Computed values

| crystal | symmetry | system | functional | result |
|---|---|---|---|---|
| tetragonal Mn₃Fe₃Ga₂ | P4̄m2, No. 115 | - | r2SCAN | mass density 7.50 g/cc; formation energy ΔE_cp relative to the most competing phases 47 meV atom⁻¹; cohesion energy 3.77 eV per atom; density of states at the Fermi level 0.48 per eV per atom |
| triclinic Fe(CH₆N₄S)₂(SCN)₂ | P1̄, No. 2 | - | r2SCAN+rVV10 | bulk modulus B 21 GPa |
| monoclinic ZnScMo₃O₈ | Cc, No. 9 | - | r2SCAN+U | calculated band gap 1.37 eV |
| PbSb2O6-type strontium metaantimonate | - | - | HSE06 | calculated E_g^dir 5.02 eV |
| L12 TiAl3 | Pm-3m | pH: 7 | a Pourbaix diagram (r2SCAN, with tabulated energies of ions and oxides) | aqueous decomposition free energy ΔG_pbx at 1.23 V and pH 7 8.07 eV per atom; fraction of atoms, not counting oxygen and hydrogen, that pass into solution or the gas phase at pH 7 and a potential of 1.23 V 0.00 %; volume ratio of oxygen-containing solid products to the parent phase at pH 7 and 1.23 V 2.8 |
| tetragonal BaAuTl₃ | I4mm, No. 107 | - | r2SCAN | magnetization M 0.00 μB/atom |
| tetragonal silver orthosilicate | P4₂/n, No. 86 | - | HSE06 | magnetization M 0.00 μB/atom |
| tetragonal ZrAgZn | P4/nmm, No. 129 | - | r2SCAN | mass density 8.19 g/cc; formation energy ΔE_cp relative to the most competing phases 111 meV atom⁻¹; cohesion energy 3.46 eV per atom; density of states at the Fermi level 0.76 per eV per atom |
| cubic Ce₃TlO | Pm3̄m, No. 221 | - | r2SCAN+rVV10 | formation energy per atom -1.46 eV per atom |
| tetragonal Ni₄Al | I4/m, No. 87 | - | r2SCAN+rVV10 | shear modulus 89 GPa; modulus of elasticity in tension 233 GPa |
| La2Ni3Ge | R-3m | - | r2SCAN | formation energy per atom -0.38 eV per atom |
| trigonal yttrium fluoride | P3̄c1, No. 165 | - | HSE06 | calculated band gap 10.09 eV |